How well do first-principles methods describe Ho12Pt7In (I4/mcm)?

### Volume
| source | value | notes |
|---|---|---|
| r2SCAN | 23.65 Å³/atom | calculated |
| experiment | 23.37 Å³/atom | diffraction |